{"compound": "tetragonal Ba2EuSbO6", "space_group": "No. 87", "method": "the Hubbard-I limit (on PBEsol, with multiplets scaled to measurement)", "charge-transfer energy from the filled bands to the 4f shell [eV]": 3.3, "valence of the lanthanide in the Hubbard-I limit": 3}
{"compound": "PbFCl-type EuOCl", "space_group": "P4/nmm", "method": "the Hubbard-I limit (on PBEsol, with multiplets scaled to measurement)", "charge-transfer energy from the filled bands to the 4f shell [eV]": 3.06, "valence of the lanthanide in the Hubbard-I limit": 3}
{"compound": "Yb2O3", "space_group": "P-3m1", "method": "the Hubbard-I limit (on PBEsol, with multiplets scaled to measurement)", "charge-transfer energy from the filled bands to the 4f shell [eV]": 4.1, "valence of the lanthanide in the Hubbard-I limit": 3}
{"compound": "scheelite ytterbium(III) phosphate", "method": "the Hubbard-I limit (on PBEsol, with multiplets scaled to measurement)", "charge-transfer energy from the filled bands to the 4f shell [eV]": 3.7, "valence of the lanthanide in the Hubbard-I limit": 3}
{"compound": "K2EuIO6", "space_group": "Fm-3m", "method": "the Hubbard-I limit (on PBEsol, with multiplets scaled to measurement)", "charge-transfer energy from the filled bands to the 4f shell [eV]": 2.76, "valence of the lanthanide in the Hubbard-I limit": 3}
{"compound": "trigonal EuBiGeO6", "space_group": "No. 149", "method": "the Hubbard-I limit (on PBEsol, with multiplets scaled to measurement)", "charge-transfer energy from the filled bands to the 4f shell [eV]": 3.2, "valence of the lanthanide in the Hubbard-I limit": 3}
{"compound": "trigonal EuGeTaO6", "space_group": "No. 149", "method": "the Hubbard-I limit (on PBEsol, with multiplets scaled to measurement)", "charge-transfer energy from the filled bands to the 4f shell [eV]": 3.2, "valence of the lanthanide in the Hubbard-I limit": 3}
{"compound": "tetragonal BaEu2PtO5", "space_group": "No. 127", "method": "the Hubbard-I limit (on PBEsol, with multiplets scaled to measurement)", "charge-transfer energy from the filled bands to the 4f shell [eV]": 2.1, "valence of the lanthanide in the Hubbard-I limit": 3}
{"compound": "rhombohedral NaEuO2", "space_group": "No. 166", "method": "the Hubbard-I limit (on PBEsol, with multiplets scaled to measurement)", "charge-transfer energy from the filled bands to the 4f shell [eV]": 3.25, "valence of the lanthanide in the Hubbard-I limit": 3}